First-principles data

the (01-18) MgAlAsTe surface (space group R3m) was studied in r2SCAN+rVV10, where its E_surf equals 0.59 J/m2.
Within r2SCAN+rVV10, orthorhombic bismuth metasilicate (space group Cmc2_1) is found to have a ρ of 7.96 g/cm³, a decomposition energy ΔE_d (compound minus competing phases) of 2 meV per atom and an E_coh per atom of 5.04 eV/atom.
Within r2SCAN meta-GGA, ErPtGa (space group Pnma) (remark: 4f moments left out) is found to have a magnetization M of 0.00 μB/atom.
Within HSE06 (on a learned potential's structures, which DFT didn't relax again where its forces were small, with any size correction from that potential's own relaxations, and in HSE06's lattice), M-type GdTaO4 (space group C2/c) (ion: O, by: vacancy, directions: 3) (remark: here with no correction for the supercell's size) is found to have an O vacancy migration barrier for 3D diffusion (HSE06) of 1.05 eV.
Within learned potential, on a structure that it relaxed and DFT didn't, the (102) CoNiAl2 surface (space group P4/mmm) (slab: large) is found to have a MLIP adsorption energy of C (MLIP-relaxed structure, no DFT relaxation) of 2.015 eV, a MLIP adsorption energy of CH3 at the MLIP-relaxed geometry, without DFT relaxation of 0.48 eV and a MLIP-predicted ΔE_C* − ΔE_CH3* on a structure relaxed with the MLIP only of 1.54 eV.
Within HSE06 hybrid DFT, monoclinic ruthenium tetraphosphide is found to have a theoretical band gap E_g of 1.48 eV. In the lab, it shows a band gap of 0.38 eV (r, CdP4 type, powder, 300 to 500 K, thermal gap, twice the resistivity activation energy, resistivity vs temperature).
the (10-10) GaIr2O6 surface (space group P321) was studied in r2SCAN meta-GGA, where its E_surf equals 1.66 J/m2.
A dilute Co impurity in ordered W0.75Mo0.25 (space group Fm-3m) was studied in r2SCAN meta-GGA, where its enthalpy of dissolution per Co atom equals 0.93 eV, its dissolution energy of cobalt at saturation equals 0.93 eV and its Co solute misfit volume ΔV equals -3.8 Å³.
Within r2SCAN meta-GGA, YAlC (space group Cmcm) is found to have an elongation ratio of the Wulff shape of 1.06, a flatness of the equilibrium crystal shape of 1.062, a fraction of the Wulff shape covered by the predominant {hkl} family of 47 %, a surface energy weighted by Wulff facet area fractions of 1.39 J/m2, a nanoparticle formation energy (size 5 nm) of -0.317 eV/atom and a degree of sphericity of the equilibrium crystal habit of 0.88.
Within DD-RSH-CAM with spin-orbit coupling, NaSbSe2 (space group R-3m) is found to have a theoretical band gap E_g of 1.14 eV. Experiment gives NaSbSe2 (Fm-3m) a band gap of 1.3 eV (298 K, approximate).
Within r2SCAN meta-GGA, ZrCuGe2 (space group P4/nmm) is found to have a formation energy per atom of -0.51 eV/atom.
MgBe2Se3 (space group Cmc2_1) was studied in HSE06 hybrid DFT, where its theoretical smallest direct band-gap energy E_g,dir equals 4.47 eV.
Within r2SCAN meta-GGA, the (3-1-21) surface of FeCo3Ni3 (space group R3) is found to have an E_surf of 2.26 J/m2.
Within learned potential, on a structure that it relaxed and DFT didn't, the (11-22) surface of Sc2HfN3 (space group P-3m1) is found to have a MLIP adsorption energy of CO at the MLIP-relaxed geometry, without DFT relaxation of -1.79 eV.
MnWO4 (space group P2/c) was studied in r2SCAN meta-GGA, where its magnetization M equals 0.00 μB/atom.
Within r2SCAN meta-GGA, Sr2Hf3O8 (space group C2/m) is found to have a self-trapped hole (STH) level above E_v of 2.19 eV and an energy gain upon hole self-trapping of 0.796 eV.
S_i in Pd2Te (space group Pnma) was studied in r2SCAN meta-GGA, where its relaxation volume Ω_rel of an interstitial sulfur atom equals 27.2 Å³ and its ΔM_tot of the cell on adding one S atom equals 0.00 μ_B.
Within G0W0 from HSE06 with spin-orbit coupling, pyrite-type ZnSe2 (space group Pa-3) (start: HSE06) is found to have a theoretical band gap E_g of 1.92 eV.
Within r2SCAN+rVV10, SmMoO4Cl (space group C2/m) is found to have an atomic volume of 17.9 Å³/atom.
K2PtIn (space group P4/nmm) was studied in r2SCAN meta-GGA, where its ρ equals 4.30 g/cm³, its decomposition energy ΔE_d (compound minus competing phases) equals 28 meV per atom, its E_coh per atom equals 2.75 eV/atom and its Fermi-level density of states equals 0.47 per eV per atom.
Within PBEsol, at the ground state's structure, langasite-type La3Ga5HfO14 is found to have an estimated E_C − E_5d(Ce³⁺) of -0.30 eV.
Within r2SCAN+rVV10, Sc5Te8 (space group C2/m) is found to have a K_0 of 39 GPa.
Within HSE06 hybrid DFT, YAgTe2 (space group P-42_1m) is found to have a theoretical smallest direct band-gap energy E_g,dir of 1.49 eV and a theoretical band gap in the presence of spin-orbit coupling of 1.38 eV.
K2NaAlAs2 (space group Ibam) was studied in DD-RSH-CAM with spin-orbit coupling, where its theoretical bandgap difference (lowest direct − fundamental, DD-RSH-CAM) equals 0.16 eV.
Within r2SCAN meta-GGA, Hf20Ag3Sn12Ge (space group P-31m) is found to have a ρ of 11.92 g/cm³, a decomposition energy ΔE_d (compound minus competing phases) of 13 meV per atom, an E_coh per atom of 5.42 eV/atom and a Fermi-level density of states of 0.61 per eV per atom.
Li2W2O7 (lithium ditungstate) (space group P-1) was studied in r2SCAN meta-GGA, where its theoretical band gap E_g equals 4.06 eV. Experimentally, it has an optical gap of 4.03 eV (powder, absorption onset in UV-Vis diffuse reflectance).
Within r2SCAN meta-GGA, a neutral Ni vacancy in Fe17Ni12 (space group I-43m) (Ni-rich) is found to have an E_f of 1.45 eV.
Within the study of a defect (r2SCAN, against HSE06's band edges), interstitial H in Mg2ZnAs2 (space group P3m1) is found to have a defect formation energy for a midgap Fermi level, minimized over the allowed atomic chemical potentials of 1.85 eV.
Within HSE06+D3, Ge2As2Se5 (space group P-3m1) is found to have a formation energy per atom of -0.14 eV/atom.
Rb2O2 (dirubidium peroxide) (space group Immm) was studied in HSE06 hybrid DFT, where its theoretical band gap E_g equals 3.39 eV.
YNiAl2 (space group Cmcm) was studied in r2SCAN meta-GGA, where its atomic volume equals 17.7 Å³/atom.
Within r2SCAN meta-GGA, Nb6OsPt (space group Pm-3) is found to have a ρ of 11.39 g/cm³, a decomposition energy ΔE_d (compound minus competing phases) of -9 meV per atom, an E_coh per atom of 6.92 eV/atom and a Fermi-level density of states of 0.57 per eV per atom.